{"formula": "wurtzite CoO", "sg": "P63mc", "xc": "DFT-HSE06", "calculated energy band gap [eV]": 2.25}
{"formula": "cubic cesium hexaiodotitanate", "xc": "HSE06 with spin-orbit coupling", "calculated energy band gap [eV]": 1.71, "experiment": "optical gap 1.02 eV (powder, indirect optical onset)"}
{"formula": "cubic silver orthomolybdate", "xc": "DFT-HSE06", "calculated energy band gap [eV]": 3.59, "experiment": "optical gap 3.38 eV (the highest of five samples, the lowest being 3.30 eV, at an unstated temperature, by diffuse reflectance, on a powder)"}
{"formula": "TlGa3(BO3)4", "sg": "P21/c", "xc": "DFT-HSE06", "calculated energy band gap [eV]": 4.65}